When Sc2YAlN4 in P3m1 is calculated with SevenNet-l3i5 (machine-learned potential), the polycrystalline shear modulus in the Voigt-Reuss-Hill approximation is 35.73 GPa, the Young's modulus (Voigt–Reuss–Hill average) is 97.50 GPa, the elastic stiffness constant C11 is 195.0 GPa, the elastic stiffness constant C12 is 128.3 GPa, the elastic stiffness constant C13 is 113.1 GPa and the elastic stiffness constant C33 is 106.8 GPa. We ran PBEsol on RuIn₃ in P4₂/mnm ((110) plane strained biaxially by +1%) and found that its theoretical energy band gap is 0.17 eV. We ran PBEsol on BaSrLa₂Au₈ in Immm and found that its average volume per atom is 24.8 Å3/atom. When Rb₂Ca₂H₄ClF in I4/mmm is calculated with PBEsol, the hole conductivity effective mass (directional harmonic mean) is 0.769 mₑ. We ran HSE06 on Ag4IClBr2 in I-4 and found that its theoretical minimum direct energy gap is 2.497 eV and its hole conductivity effective mass (directional harmonic mean) is 0.686 mₑ. We ran PBEsol on TiSi3C4 in P3m1 and found that its theoretical minimum direct energy gap is 1.342 eV. We ran SevenNet-l3i5 (machine-learned potential) on MnCo₂Sn₃ in Cmmm and found that its formation energy per atom is -0.12 eV atom⁻¹. We ran r2SCAN-L on AuAl in P6/mmm and found that its DOS within ~0.2 eV of EF is 0.354 states/eV per atom. When Al3InO4Cl4 in Fmm2 is calculated with r2SCAN+D3(BJ), the D_calc is 3.482 g/cm^3, the average nearest-neighbour interatomic distance is 2.042 Å, the cell parameter a is 6.538 Å, the b lattice parameter is 7.380 Å, the length of lattice vector c is 15.88 Å and the mean bond length at the In site for 6-fold coordination is 2.257 Å. We ran r2SCAN+SOC on SrInAlGe₂ in P3m1 and found that its DOS within ~0.2 eV of EF is 0.071 states/eV per atom. When Ti₃IrGa₅ in P6̄2m is calculated with r²SCAN, the formation energy per atom is -0.55 eV atom⁻¹. When hcp rubidium is calculated with MACE-MPA-0 (machine-learned potential), the energy relative to bcc is -9.35 meV/atom. We ran WC on Pb₅SSe₃Te in I4mm (under uniaxial strain of -2.25% in the [001] direction, other dimensions fixed) and found that its strain-induced change in total energy is 6.503 meV/atom and its uniaxial stress σ (positive in tension) is -3.387 GPa. In experiments on Ba2Cu2Cd2S5 (C2/m), the band gap is 2.21 eV (UV-vis diffuse reflectance). When Ba₂Cu₂Cd₂S₅ in C2/m is calculated with HSE06, the theoretical energy band gap is 2.19 eV. In experiments on unstrained AgAlS2 (I-42d), the band gap is 3.13 eV (single crystal, room-temperature gap). We ran HSE06 on chalcopyrite AgAlS2 in I-42d (+2.4% biaxial strain in the (001) plane, other dimensions held) and found that its theoretical energy band gap is 3.00 eV. We ran PET-MAD-S 1.6 (machine-learned potential) on CaSn₂S₃ in P3̄m1 and found that its polycrystalline shear modulus in the Voigt-Reuss-Hill approximation is 31.71 GPa, its Young's modulus (Voigt–Reuss–Hill average) is 80.66 GPa, its elastic stiffness constant C11 is 94.95 GPa, its elastic stiffness constant C12 is 32.33 GPa, its elastic stiffness constant C13 is 45.80 GPa and its elastic stiffness constant C33 is 94.12 GPa.